Q: What does BEEF-vdW give for ordered VI0.25Br1.75 [P3m1, no. 156] (remark: not the ground state)?
A: The maximum spin magnetic moment on a single atom is 2.709 μ_B and the ΔE_mix vs. P-3m1 VI2 and P-3m1 VBr2 is 5.355 meV per atom.

Task: estimate the AM05+U+SOC result for Gd3GaO6 [R3, no. 146].
Answer: maximum spin magnetic moment on a single atom 6.826 μ_B and largest absolute orbital contribution to an atom's magnetic moment 0.009 μ_B

Task: estimate the HSE06+D3(BJ) result for VMoSSe3 [P3m1, no. 156] (constrained to the TaMoSSe3 lattice).
Answer: maximum spin magnetic moment on a single atom 1.193 μ_B

Q: What does HSE06 hybrid DFT give for LiRuP2O6 [R3, no. 146] (remark: doubtful: it relaxed to a cell whose proportions differ from the given one's by over 8%)?
A: The maximum spin magnetic moment on a single atom is 0.694 μ_B.

Task: estimate the HSE06 hybrid DFT result for nickel phosphorus triselenide [C2/m, no. 12] (+2.4% (001) biaxial strain) (remark: not the ground state).
Answer: maximum spin magnetic moment on a single atom 1.516 μ_B

Task: estimate the EV93 result for Sr2MnSeO6 [I4/m] (on the lattice of Sr2MnTeO6).
Answer: maximum spin magnetic moment on a single atom 2.959 μ_B

Task: estimate the r2SCAN meta-GGA result for ilmenite-type sodium manganese trichloride (+1.5% (11-20) biaxial strain).
Answer: maximum spin magnetic moment on a single atom 4.574 μ_B, strain energy 1.514 meV per atom and mean in-plane normal stress in the tension-positive convention 0.688 GPa

Task: estimate the r2SCAN meta-GGA result for Ba2VO4 [I4/mmm, no. 139] (+2% (100) biaxial strain).
Answer: maximum spin magnetic moment on a single atom 0.852 μ_B, strain energy 6.892 meV per atom and mean in-plane normal stress in the tension-positive convention 3.455 GPa

Q: What does vdW-DF2 give for MnSnF6 [P-1, no. 2]?
A: The maximum spin magnetic moment on a single atom is 4.495 μ_B.

Q: What does r²SCAN+rVV10 give for WVTe4 [R3m, no. 160] (constrained to the WMoTe4 lattice)?
A: The maximum spin magnetic moment on a single atom is 1.226 μ_B.

Q: What does HSE03 give for iron(III) oxide [R-3c, no. 167]?
A: The maximum spin magnetic moment on a single atom is 0.954 μ_B.
Measurements on it find an ordered moment of 5 μB (α, corundum, for Fe, approximate, neutron diffraction).

Q: What does DFT-LDA give for CaMnF6 [R-3, no. 148]?
A: The maximum spin magnetic moment on a single atom is 2.787 μ_B.

Task: estimate the r²SCAN+rVV10 result for BaFeSeO6 [P312, no. 149].
Answer: maximum spin magnetic moment on a single atom 1.703 μ_B

Q: What does r2SCAN meta-GGA give for nickel tungstate [P2/c, no. 13] (+1.5% (100) biaxial strain) (remark: not the ground state)?
A: The maximum spin magnetic moment on a single atom is 1.682 μ_B, the strain energy is 4.314 meV per atom and the mean in-plane normal stress in the tension-positive convention is 4.328 GPa.
Measurements on NiWO4 (P2/c) find an ordered moment of 2.25 μB (for Ni, by neutron diffraction, on a single crystal).

Q: What does SCAN+rVV10 give for nickel perrhenate [P-3m1, no. 164] (+3% (0001) biaxial strain)?
A: The maximum spin magnetic moment on a single atom is 1.719 μ_B, the strain energy is 7.832 meV per atom and the mean in-plane normal stress in the tension-positive convention is 2.583 GPa.

Q: What does v2-sregTM give for manganese disulfide [R-3m, no. 166]?
A: The maximum spin magnetic moment on a single atom is 2.916 μ_B.
Measurements on MnS2 (Pa-3) find an ordered moment of 5 μB (for Mn, 4.2 K).

Task: estimate the DD-PBE0 result for FrMnBr3 [P63/mmc] (remark: not the ground state).
Answer: maximum spin magnetic moment on a single atom 4.675 μ_B

Q: What does HISS give for Cu2NiSiS3Te [Cm]?
A: The maximum spin magnetic moment on a single atom is 1.604 μ_B.

Task: estimate the r2SCAN meta-GGA result for rhombohedral erbium oxyfluoride.
Answer: maximum spin magnetic moment on a single atom 2.953 μ_B

Task: estimate the DFT (PBEsol) result for CaInVF6 [P312, no. 149] (uniaxial strain ∥ [0001]: -1.5%).
Answer: maximum spin magnetic moment on a single atom 1.607 μ_B, strain energy 0.245 meV per atom and uniaxial stress (tension positive) -0.298 GPa

Task: estimate the HISS result for ZrNb2ReS8 [P3m1, no. 156] (+0.8% (0001) biaxial strain).
Answer: maximum spin magnetic moment on a single atom 0.677 μ_B

Q: What does PBEsol+D3(BJ) give for Cs2KCuF6 [Fm-3m, no. 225] (-1.6% (111) biaxial strain)?
A: The maximum spin magnetic moment on a single atom is 1.127 μ_B.

Task: estimate the HISS result for Ruddlesden-Popper Sr3Fe2O6 [I4/mmm, no. 139] ([001]–[110] shear strain: +4.5%) (remark: not the ground state).
Answer: maximum spin magnetic moment on a single atom 4.068 μ_B

Task: estimate the HSE06 hybrid DFT result for BaFeTeO6 [P312].
Answer: maximum spin magnetic moment on a single atom 2.116 μ_B